First-principles data

ScFe4Al8 [I4/mmm, #139] was studied in r2SCAN meta-GGA, where its G equals 90 GPa and its elastic modulus (E) equals 218 GPa.
Within r2SCAN meta-GGA, ZnTi5N6 [C2/m] is found to have a direction-averaged CLTE at 300 K (full QHA with r2SCAN) of 9.3 10⁻⁶/K and a r²SCAN fraction of the positive part of CTE(300 K) compensated by modes with γ_i < 0 of 0.00 %.
Within DD-r²SCANH with spin-orbit coupling, GaAl2N3 [Cmc21, #36] is found to have a calculated band-gap energy of 5.63 eV. In experiments on GaAl2N3 (alloy, P63mc), the band gap is 4.87 eV (film, optical transmittance and reflectance).
Na2MnO3 [C2/m, #12] (wavelength: 214) was studied in HSE06 with independent particles, at long wavelengths, where its n(0) (HSE06, IPA) equals 2.06 and its static-limit birefringence Δn(0) at the HSE06 independent-particle level equals 0.173.
Within AMSET without the carriers' screening of phonons (r²SCAN's bands fitted to HSE06's, with spin-orbit coupling), Zn3Mo2O9 [P21/m, #11] is found to have an AMSET electron drift mobility at T = 900 K of 0.0 cm2/V·s, a maximum n-type power factor at 900 K (AMSET) of 0.4 μW/(cm K²), an n-type Seebeck coefficient S (10¹⁹ cm⁻³, 900 K, AMSET) of -586 μV K⁻¹, a peak n-type ZT at 900 K with an assumed lattice thermal conductivity of 0.03, an AMSET-calculated n-type mobility at 900 K along the axis with the second-highest mobility of 0.0 cm2/V·s and a Fröhlich scattering rate for electrons in the pristine material at 900 K of 1802.6 per ps.
Within r2SCAN meta-GGA, HfMnGe [Pnma, #62] is found to have a V/N of 16.5 Å³/atom.
KGaSb4 [Pnma] was studied in TASK, where its calculated direct–fundamental bandgap difference (TASK) equals 0.00 eV.
The (1 0 0) surface plane of white tin (Sn) was studied in r2SCAN meta-GGA, where its WF equals 4.19 eV. When the (100) surface of Sn (I41/amd) is measured, the work function is 4.4 eV ((100) face).
BiIn4Te3 [I4/mmm] was studied in r²SCAN+rVV10, where its current spin polarization P (majority minus minority) equals 0.00 %, its rms group velocity of electrons at the Fermi energy equals 11.47 10⁵ m/s, its ħω_p (minimum over directions) equals 5.79 eV, its ρλ product equals 15.5 10⁻¹⁶ Ω m², its ρ_0λ along the optimal transport axis equals 14.6 10⁻¹⁶ Ω m² and its highest ρλ among the transport axes equals 17.5 10⁻¹⁶ Ω m².
HoPtGe [Pnma, #62] was studied in r2SCAN meta-GGA, where its room-temperature resistivity equals 34.1 micro-ohm cm.
Within r2SCAN meta-GGA, KAsO3 [P-1, #2] is found to have an enthalpy of formation of -1.66 eV atom⁻¹.
Y3SnN [Pm-3m, #221] was studied in r2SCAN meta-GGA, where its crystallographic density D_x equals 6.03 g/cm3, its formation energy with respect to competing phases equals 44 meV atom⁻¹, its cohesive energy per atom equals 5.28 eV atom⁻¹ and its DOS at the Fermi level equals 0.54 per eV per atom.
Within r2SCAN meta-GGA, the (201) surface of ScTi2N2 [C2/m] is found to have a surface energy of 1.97 J m⁻².
Within HSE06 hybrid DFT, Mg2NCl [R-3m, #166] is found to have a calculated band-gap energy of 3.65 eV.
Within G0W0@r²SCAN, with spin-orbit coupling where it matters, at 300 K, SiS [Cmc21, #36] is found to have a m*_DOS (electrons, G0W0) of 0.75 m_0.
Within r2SCAN meta-GGA, TiRuO4 [Cmmm] is found to have a G of 110 GPa and an elastic modulus (E) of 288 GPa.
Within r²SCAN+DMFT at 600 K with a fixed double counting, TaMnSi [P-62m, #189] (remark: with mostly assumed scattering) is found to have an electronic thermal conductivity κ_e in the paramagnetic state at 600 K from DMFT of 10.3 W m-1 K-1.
Within r²SCAN+rVV10, RbPrTe4 [P4/nbm, #125] is found to have a V/N of 36.8 Å³/atom. In the lab, it shows a volume of 36.39 Å³/atom (diffraction).
Within G0W0@r²SCAN, HfTi4N4 [I4/m, #87] is found to have an inelastic lifetime τ of 2 eV electrons in the G0W0 approximation of 4.0 fs, an electron IMFP at 2 eV (G0W0) of 0.7 nm, an electron IMFP at 5 eV (G0W0) of 0.2 nm, a hot-hole lifetime at 2 eV (G0W0) of 5.2 fs and a hole IMFP at 2 eV (G0W0) of 2.06 nm.
zinc-blende ZnTe was studied in LAK, where its V/N equals 30.1 Å³/atom. Experiment gives ZnTe (F-43m) a volume of 28.22 Å³/atom (diffraction).
Within r2SCAN meta-GGA, Ti2Sn3O10 [Cmm2, #35] is found to have a crystallographic density D_x of 5.93 g/cm3, a formation energy with respect to competing phases of 32 meV atom⁻¹ and a cohesive energy per atom of 5.59 eV atom⁻¹.
Within r2SCAN meta-GGA, Ti3VMo [P21/m, #11] is found to have a crystallographic density D_x of 5.96 g/cm3, a formation energy with respect to competing phases of 8 meV atom⁻¹, a cohesive energy per atom of 4.92 eV atom⁻¹ and a DOS at the Fermi level of 0.97 per eV per atom.
Within DD-r²SCANH with spin-orbit coupling, InAsO3 [R3m, #160] is found to have a calculated band-gap energy of 5.73 eV.
Within HSE06 hybrid DFT, La2PtO4 [I4/mmm, #139] is found to have a calculated minimum direct energy gap of 2.27 eV.